First-principles data

ordered Mg0.2Cd0.8O (space group I-4), uniaxial strain ε = -1.5% along [001]
functional: TASK
calculated smallest direct gap: 1.530 eV

Li2GeSTe2 (space group P3m1)
functional: r2SCAN
formation energy: -0.55 eV/atom

Cu2CdSiSSe3 (space group Cm), uniaxial strain ε = +0.8% along [100]
functional: HSE06
lattice constant a: 8.075 Å
lattice constant b: 8.050 Å
lattice constant c: 6.703 Å
density: 5.083 g/cm³
mean distance to the nearest neighbour: 2.300 Å
shortest distance from Cd to its first shell of neighbours: 2.597 Å

ZrRuSi (space group Pnma)
functional: PET-OMAD-S (machine-learned potential)
volume: 15.8 Å³/atom
measured: ZrRuSi (P-62m): volume 15.78 Å³/atom (diffraction)

AlGeSe (space group R-3m)
functional: LDA
formation energy: -0.47 eV/atom

TiNbIr6 (space group P4/mmm)
functional: PET-MAD-S 1.6 (machine-learned potential)
remark: without LO-TO splitting
highest zone-center phonon frequency: 275 cm-1

Sc2ZnAl3 (space group R-3m), -0.75% biaxial strain in the (0001) plane
functional: r²SCAN-L
volume: 17.1 Å³/atom

Ba3Pt2AuAs3 (space group R32)
functional: PBEsol
remark: doubtful
energy of mixing from BaAuAs and BaPtAs in the P-6m2 structure: -6.554 meV/atom

Ti2NbV2Fe (space group C2/m), (100)-plane biaxial strain: -4.5%
functional: PBEsol
volume: 14.0 Å³/atom

HfSeH2 (space group Pmn21)
functional: LDA
remark: doubtful: it includes the strain energy of another functional's geometry
formation energy: -0.91 eV/atom

Ga2AlAs2P (space group Cm)
functional: HISS
calculated band gap: 2.26 eV

Ni3S (space group Cmcm), (001)-plane biaxial strain: +3%
functional: r2SCAN
longest distance from Ni to its first shell of neighbours: 2.221 Å
strain normal to the (001) plane: -5.926 %